First-principles data

Q: What does HSE give for LaAu2Cd2 (I4/mmm)?
A: The energy of formation is -0.6 eV per atom.

Q: What does HSE give for LaAlGe2 (P-3m1) (remark: without LO-TO splitting)?
A: The top optical phonon is 287 cm⁻¹.

Task: estimate the r²SCAN result for CoNiTe4 (P2/m).
Answer: density of states within about 0.4 eV of the Fermi level 0.404 states/eV per atom

Task: estimate the rVV10 result for B3PN2 (Cmcm) (remark: doubtful: the cell and its end members may not have kept one structure).
Answer: energy of mixing from BN and BP in the P63/mmc structure 262.0 meV/atom

Task: estimate the r²SCAN result for Ta2CSb (P6_3/mmc).
Answer: energy of formation -0.4 eV per atom

Q: What does PET-OMat-S (machine-learned potential) give for V3W5 (Im-3m) (+1.5% (110) biaxial strain, out-of-plane dimension fixed)?
A: The energy relative to the unstrained cell is 11.41 meV/atom and the mean in-plane stress, positive in tension is 7.814 GPa.

Q: What does HSE give for LaYBi (P4/nmm)?
A: The density of states within about 0.4 eV of the Fermi level is 0.662 states/eV per atom.

Q: What does DFT-LDA give for ReWCr10 (C2/m) (remark: doubtful: it includes the strain energy of another functional's geometry)?
A: The energy of formation is 0.2 eV per atom.

Task: estimate the GGA-PBEsol result for InGa3P2Sb2 (R3m) (+4.5% shear strain between [11-20] and [1-100]).
Answer: calculated band gap 0.0 eV

Task: estimate the r²SCAN result for NbMo3C2N2 (P-3m1).
Answer: energy of formation -0.4 eV per atom

Task: estimate the r²SCAN result for MgCdHg2S4 (Pm).
Answer: energy of formation -0.7 eV per atom

Q: What does HSE give for α-stannous sulfide (Pnma)?
A: The lattice constant a is 11.40 Å, the lattice constant b is 3.966 Å, the lattice constant c is 4.483 Å, the density is 4.941 g/cm³, the mean distance to the nearest neighbour is 2.622 Å and the shortest distance from Sn to its first shell of neighbours is 2.622 Å.
As measured, it has a = 11.19, b = 3.98, c = 4.33 Å (295 K, synchrotron powder XRD, on the paper's own axes) and a density of 5.08 g/cm³ (288 to 298 K).

Task: estimate the HSE result for NiCo2Pt (P4/mmm).
Answer: volume 13 Å³ per atom

Task: estimate the HSE06+D3(BJ) result for 2H-niobium(IV) selenide (P6_3/mmc) (+4.5% biaxial strain parallel to (0001)).
Answer: lowest optical phonon at the zone centre (negative if imaginary) 17.29 cm⁻¹

Task: estimate the PBEsol+SOC result for NaCrTiS4 (Cm).
Answer: net moment 0.4 μB per atom

Q: What does optPBE-vdW give for monoclinic sodium azide?
A: The calculated band gap is 3.9 eV.

Q: What does r²SCAN give for Zn2SnSiO6 (R3) (+1.2% biaxial strain parallel to (11-20))?
A: The volume is 10 Å³ per atom.

Task: estimate the GGA-PBEsol result for BaSr3Ni4Si4 (I4mm) (+2.25% (100) biaxial strain, out-of-plane dimension fixed).
Answer: lowest optical phonon at the zone centre (negative if imaginary) 62.92 cm⁻¹

Q: What does r²SCAN give for orthorhombic barium metagermanate?
A: The energy of formation is -2.5 eV per atom.

Task: estimate the GGA-PBEsol result for CaZrHf2O7 (C2).
Answer: static permittivity 12

Task: estimate the GGA-PBEsol result for InCu3 (P-6m2).
Answer: resistivity times mean free path, ρλ (along c) 8.821 10⁻¹⁶ Ω m²

Q: What does DD-r²SCANH give for Cs2PoBrCl5 (I4mm) (+2% biaxial strain parallel to (100))?
A: The calculated smallest direct gap is 5.498 eV.

Task: estimate the HSE result for Ir2B (Pnnm).
Answer: volume 12 Å³ per atom

Task: estimate the r²SCAN result for Cu3O (P-31m) (at a pressure of 3 GPa) (remark: without LO-TO splitting).
Answer: top optical phonon 452 cm⁻¹

Q: What does GGA-PBEsol give for ZrIrPdAl (F-43m) (remark: without LO-TO splitting)?
A: The top optical phonon is 256 cm⁻¹.

Task: estimate the r²SCAN result for NaSrZnBi (F-43m) (on the lattice of NaSrHgBi).
Answer: lowest optical phonon at the zone centre (negative if imaginary) 54.63 cm⁻¹

Q: What does r²SCAN+rVV10 give for V4Ni (Fmmm)?
A: The calculated band gap is 0.0 eV.

Task: estimate the GGA-PBEsol result for TlCu3SeS (C2/m).
Answer: bulk modulus 46 GPa

Q: What does GGA-PBEsol give for HfTi2C3 (P-3m1) (at a pressure of 15 GPa)?
A: The change in volume is -6.461 %.

Q: What does HSE give for red copper oxide (Cu2O) (Pn-3m) (uniaxial strain ∥ [111]: +2.25%)?
A: The calculated band gap is 2.0 eV.
As measured, unstrained Cu2O (cuprite, Pn-3m) has a band gap of 2.0 eV.

Q: What does PBEsol+DMFT give for Sr2TiRuO6 (I4/m) (at 20 GPa)?
A: The largest lasting moment of a d shell in the paramagnet is 1.437 μB and the largest instantaneous moment of a d shell is 1.928 μB.

Task: estimate the LAK result for Ta3MoN4 (P-6m2).
Answer: energy of formation -1.0 eV per atom